Computed values

r2SCAN meta-GGA predicts that Ba1 O1 Pb2 Sb2 Sr1 (Imm2) has an orientationally averaged effective hole mass (harmonic average) of 0.311 m₀ and a highest zone-center phonon frequency of the computed cell of 292.1 cm-1.
rSCAN gives Nb1 O3 Sr1 (R-3c) (remark: doubtful: it includes the strain energy of another functional's geometry) a formation energy of -3.04 eV atom⁻¹.
r2SCAN meta-GGA gives O6 Sb1 Sc1 Zn2 (R3) an electron effective mass m* of 0.34 m₀.
WC gives La2 Ni1 (I4/mcm) a density of states within about 0.2 eV of the Fermi energy of 1.145 states/eV per atom.
DFT-LDA gives Al1 As5 Ga1 Sb3 (Cm) a formation energy of -0.02 eV atom⁻¹.
HSE06 hybrid DFT gives Ag4 Ca1 Mg1 Se8 (I-4) a K0 of 45 GPa.
r2SCAN meta-GGA gives Hg1 Se1 Sn1 (Cmme) (+2% (001) biaxial strain) a density of states within about 0.2 eV of the Fermi energy of 0.110 states/eV per atom.
SevenNet-0 (machine-learned potential) predicts that Cr1 Mg1 Ti2 (P4/mmm) has a K0 of 116 GPa.
PET-OMAD-S (machine-learned potential) gives chalcopyrite CuBS2 (+0.75% (100) biaxial strain) an atomic volume of 13.9 Å³ per atom.
optB88-vdW gives Sn2 Ti1 V5 (P-4m2) a density of states within about 0.2 eV of the Fermi energy of 1.634 states/eV per atom.
r2SCAN meta-GGA predicts that lead sesquioxide (P21/c) (uniaxially strained by +3% along [100]) has an atomic volume of 15.9 Å³ per atom. Experiment gives unstrained Pb2O3 (P21/c) a volume of 15.28 Å³/atom (diffraction).
r2SCAN meta-GGA predicts that Ir1 Ni1 (R-3m) has an atomic volume of 12.6 Å³ per atom.
r2SCAN+SOC predicts that Al1 Au1 Ca1 (P4/nmm) has a formation energy of -0.74 eV atom⁻¹.
DFT-LDA predicts that Hg1 O3 Pb1 (R3c) has a K0 of 135 GPa.
DFT-LDA predicts that half-Heusler TiPtSn has an atomic volume of 18.9 Å³ per atom. In experiments on it, the volume is 19.48 Å³/atom (diffraction).
r2SCAN meta-GGA gives CaV2O6 (C2/m) (+1% uniaxial strain along [001], other dimensions held) a static relative permittivity of 11.2. In experiments on unstrained CaV2O6 (C2/m), the static permittivity is 10.2 (ceramic, microwave frequency).